Calculated properties

Sn2GeSiO8 (Cmm2), +1.5% biaxial strain in the (010) plane / rigid-ion Morse (force field) / lowest Γ-point phonon frequency excluding acoustic modes (imaginary reported as negative): 126.7 cm⁻¹
Nb$_4$C$_2$PS (No. 187), (0001)-plane biaxial strain: +1.2% / LDA / DOS within ~0.2 eV of E$_F$: 0.411 states/eV per atom
GeSi$_2$ (No. 119), (001)-plane biaxial strain: -0.5% / PBEsol / strain-induced change in total energy: 0.532 meV/atom / mean in-plane stress σ$_∥$ (positive = tensile): -0.795 GPa
2H-SiGe / PBEsol / relative total energy (Cm phase taken as zero): 5.74 meV/atom
Ga4PAs3 (R3m) / PW91 / m$_e$*: 0.03 m_0; vs expt.: GaP0.25As0.75 (alloy, F-43m): electron mass = 0.15 m_e (5.7e+18 carriers per cm³, 300 K, n-type, reflectivity and Faraday rotation)
Ge$_3$C (No. 156), (10$\bar{1}$0)-plane biaxial strain: +1.2% / PBEsol / c: 12.21 Å / crystallographic density D$_x$: 5.537 g/cm3 / mean NN distance: 2.146 Å / shortest C–neighbor distance in the first coordination shell: 1.995 Å / maximum distance from C to its first-shell neighbors: 2.178 Å / out-of-plane strain normal to (10$\bar{1}$0): -0.814 %
CrMo$_3$S$_4$Se$_4$ (No. 156) / GFN1-xTB (tight binding) (remark: doubtful: it relaxed to a cell whose proportions differ from the given one's by over 8%; without LO-TO splitting) / highest Γ-point phonon frequency: 395 cm⁻¹
HfSiO$_4$ (No. 216) / r2SCAN / volume per atom: 23.2 Å^3/atom; vs expt.: HfSiO4 (I41/amd): volume = 10.73 Å³/atom (diffraction)
SnGeSi$_2$O$_8$ (No. 1), (001)-plane biaxial strain: -2.4% / PBEsol / volume per atom: 14.8 Å^3/atom
trigonal Se, (10$\bar{1}$0)-plane biaxial strain: +1.6% / PET-OMat-S+D3(BJ) (machine-learned potential) / lowest Γ-point phonon frequency excluding acoustic modes (imaginary reported as negative): 110.0 cm⁻¹
Zr$_2$BiLiSe$_6$ (No. 25), 1.5 GPa / PBEsol / maximum distance from Bi to its first-shell neighbors: 2.882 Å / ΔV/V$_0$: -3.228 %
Cu$_6$SeTe$_5$ (No. 156), 1.5 GPa / optB88-vdW / volume per atom: 24.0 Å^3/atom
GaTlZnO$_4$ (No. 160), +2% strain along the [11$\bar{2}$0] axis, no transverse cell relaxation / HSE03 / computed VBM–CBM gap: 1.44 eV
GaIn$_3$Se$_2$S$_2$ (No. 156), (0001)-plane biaxial strain: -1.5% / PET-MAD-S 1.6+D3(BJ) (machine-learned potential) / strain-induced change in total energy: 3.834 meV/atom / mean in-plane stress σ$_∥$ (positive = tensile): -1.596 GPa
rock-salt VN (No. 225) / PBEsol / DOS within ~0.2 eV of E$_F$: 0.859 states/eV per atom
HfSn2SSe5, sheet, +1.5% biaxial strain in its plane / PBEsol / mean NN distance: 2.651 Å / thickness t measured between outermost atomic centres: 3.231 Å / shortest S–neighbor distance in the first coordination shell: 2.511 Å / maximum distance from S to its first-shell neighbors: 2.739 Å